Computed values

Formula  Space group  Case  experiment  Method  Remark  Result
TaNbPdS6  Cm  -  -  rVV10  -  incompressibility 47 GPa
Ti3MoCo2  P4/mmm  (101) surface, 8.6 Å film  -  HISS  -  DOS near EF (about ±0.2 eV) 0.430 states/eV per atom
tetragonal ScPt5Pd2  I4/mmm, tetragonal  neutral antisite platinum on the palladium sublattice (PtPd), 32-atom cell  -  r2SCAN  -  DOS near EF (about ±0.4 eV) 0.858 states/eV per atom
Sc3GaN  Pm-3m  neutral N vacancy, 35-atom cell  -  r2SCAN  -  DOS near EF (about ±0.4 eV) 0.564 states/eV per atom
hexagonal ScTe  P63/mmc, hexagonal  -  -  PBEsol  -  DOS near EF (about ±0.4 eV) 0.623 states/eV per atom
trigonal CdHg2ZnS4  P3m1, trigonal  (11-20) slab, 6.1 Å film  -  HSE06  -  theoretical minimum vertical band gap 2.441 eV
monoclinic At2Br  C2, monoclinic  2D form, 1 layer  -  rev-vdW-DF2  -  theoretical band gap 1.1 eV
hexagonal ZrPdSi  P-62m, hexagonal  (10-10) slab, 17.1 Å film  -  HSE06  -  electron work function 3.2 eV
trigonal RaMnTeO6  P312, trigonal  neutral interstitial radium (Ra_i), 27-atom cell  -  r2SCAN  -  total magnetization of the cell 7.06 Bohr magnetons; largest atomic spin magnetic moment 2.320 Bohr magnetons
ScTi2Fe3  P4/mmm  W substituting for Ti, 1 in 8  -  r2SCAN  -  DOS near EF (about ±0.4 eV) 0.329 states/eV per atom
TiPt7  I4/mmm  -  -  PBEsol  -  elastic stiffness coefficient c33 373.4 GPa; elastic stiffness coefficient c44 112.0 GPa; Poisson's ratio (Voigt–Reuss–Hill average) 0.345; longitudinal sound speed in the polycrystalline material 4.518 km/s; polycrystalline transverse sound velocity 2.196 km/s; ΘD (elastic) 298.4 K
triclinic Ca4Cu  P-1, triclinic  silver substituting for copper (AgCu), 1 in 6  -  HSE06  -  substitution energy -0.4 eV
orthorhombic CrGa2Sb2  Ibam, orthorhombic  -  CrGa2Sb2 (orthorhombic Iba2): ordered moment = 1.5 μB (ceramic, for Cr, SQUID magnetometry)  PBEsol  -  DOS near EF (about ±0.2 eV) 0.196 states/eV per atom; spin polarization around the Fermi energy -1.47 %; largest atomic spin magnetic moment 1.938 Bohr magnetons
Sr2AuSb  Fm-3m  (110) surface, 13.7 Å film  -  PBEsol  -  surface energy 0.6 J m-2
CaAuZn2  -  (010) film, about 10 Å thick (on the ordered crystal's own axes), with Mg for the outermost Ca  -  WC  -  electron work function 3.1 eV
orthorhombic SrMoO4  Cmcm, orthorhombic  (100) slab, 7.6 Å film  -  HSE06  -  ionisation energy 8.5 eV
orthorhombic Al2GaP2As  Imm2, orthorhombic  tin substituting for aluminum (SnAl) (next to 2 As and 2 P), 1 in 10  -  mBJ  -  theoretical largest gap near EF 2.136 eV; theoretical energy separation between the highest filled and lowest empty states 0.000 eV
antifluorite Rb2O  Fm-3m  (110) surface, 19.0 Å film  -  TM  -  EA 1.4 eV
rhombohedral LuLaO2  R-3m, rhombohedral  (11-20) slab, 8.4 Å film  -  SG4  doubtful: it includes the strain energy of another functional's geometry  surface energy 1.5 J m-2
Mg2ZnSi  -  (010) film, about 8 Å thick (on the ordered crystal's own axes), with Ca for the outermost Mg  -  r2SCAN  -  DOS near EF (about ±0.2 eV) 0.442 states/eV per atom
monoclinic Pd4Cu3In2  C2/m, monoclinic  -  -  HSE06  -  V/N 15 Å³/atom
L12 TiAl3  -  (111) slab, 11.4 Å film  -  HSE06  -  electron work function 4.4 eV
ZrAuCu  -  thin (100)-oriented layer, about 8 Å thick, with Ag for the outermost Au  -  r2SCAN  -  DOS near EF (about ±0.2 eV) 0.620 states/eV per atom
orthorhombic Hg2Zn3S2Te3  Imm2, orthorhombic  -  -  r2SCAN  -  a 4.229 Å; unit cell dimension b 4.266 Å; lattice parameter c 30.22 Å; mass per unit volume 6.361 g/cc; mean NN distance 2.556 Å; minimum distance between any two atoms 2.416 Å
tetragonal RbMg4Bi3  P4/mmm, tetragonal  neutral magnesium vacancy (VMg), 32-atom cell  -  r2SCAN  -  theoretical largest gap near EF 0.836 eV; theoretical energy separation between the highest filled and lowest empty states 0.000 eV
rhombohedral Na2ScTlCl6  R3, rhombohedral  neutral interstitial chlorine (Cl_i), 40-atom cell  -  r2SCAN  -  total magnetization of the cell 1 Bohr magnetons; largest atomic spin magnetic moment 0.264 Bohr magnetons
tetragonal Mg2HgZnSe4  I-42m, tetragonal  (100) slab, 14.8 Å film  -  r2SCAN  -  theoretical band gap 1.6 eV
monoclinic Ag4Cu3  C2/m, monoclinic  (001) slab, 7.5 Å film  -  r²SCAN+D4  doubtful  DOS near EF (about ±0.2 eV) 0.326 states/eV per atom
monoclinic In5Ga2Sn4  C2/m, monoclinic  -  -  r²SCAN+D3(BJ)-ATM  -  DOS near EF (about ±0.4 eV) 0.441 states/eV per atom
Zr5Pb3Sb  P63/mcm  Al substituting for Pb, 1 in 12  -  PBEsol  -  DOS near EF (about ±0.4 eV) 0.529 states/eV per atom
orthorhombic TaNbNi  Fmmm, orthorhombic  (110) slab, 6.3 Å film  -  HSE12s  -  theoretical band gap 0.0 eV
Cu3Au-type PtNi3  -  (111) slab, 6.2 Å film  -  HSE06  -  theoretical band gap 0.0 eV